compound; space group; experimental value; method; atomic volume [Å3/atom]
cubic Si4Ge3C; P-43m, No. 215; -; DFT-LDA; 17.7
monoclinic ordered HfS0.5Se1.5; Pm, No. 6; -; PET-MAD-S 1.6+D3(BJ) (machine-learned potential); 24.6
sphalerite-type cadmium telluride; -; volume 34.01 Å³/atom (diffraction); GGA-PBE; 36.4
triclinic Ti2ZrHfO8; P1, No. 1; -; PET-OMAD-S (machine-learned potential); 10.5
monoclinic Ge4SSeTe2; Pm, No. 6; -; rev-vdW-DF2; 25.5
Ga2TeSe; R3m; -; PBE+D3(BJ); 27.2
MgZnO2; P3m1; -; SevenNet-0 (machine-learned potential); 12.3
WSBr; F-43m; -; GGA-PBE; 21.2
6H-cadmium iodide; P-3m1, No. 164; CdI2 (P3m1): volume 35.47 Å³/atom (diffraction); PET-OMat-S+D3(BJ) (machine-learned potential); 35.7
monoclinic Lu2Y2O3S3; Pm, No. 6; -; MACE-MPA-0 (machine-learned potential); 19.0
Mg2Zn3S3Se2; R3m; -; GGA-PBEsol; 21.8
TiTaGe2Si2; C2; -; PET-MAD-S 1.6 (machine-learned potential); 15.0
trigonal AlGa5N6; P31m, No. 157; -; r²SCAN; 11.3
orthorhombic Al2In2Ba; Imm2, No. 44; -; PET-OMAD-S (machine-learned potential); 25.9
tetragonal SnCuO2; P4mm, No. 99; -; rev-vdW-DF2; 16.0
rhombohedral lanthanum aluminate; R-3c, No. 167; volume 11.05 Å³/atom (diffraction); r²SCAN; 10.9
trigonal Sn3ZrS8; P-3m1, No. 164; -; DFT-LDA; 21.4
Au6CdZrS6; R3; -; WC; 21.6
monoclinic LiSbS2; C2/c, No. 15; -; GGA-PBEsol; 19.7
Ni2GeSi; Pmc21; -; GGA-PBEsol; 12.5
B2 cobalt aluminide; Pm-3m, No. 221; -; GGA-PBE; 11.6
MgGeO3; C2/m; MgGeO3 (C2/c): volume 10.88 Å³/atom (293 K, diffraction); GGA-PBE; 10.9
tetragonal Zr3HfPb4O12; I4mm, No. 107; -; GGA-PBEsol; 14.3
TiSn3O8; R-3; -; MACE-MPA-0 (machine-learned potential); 11.1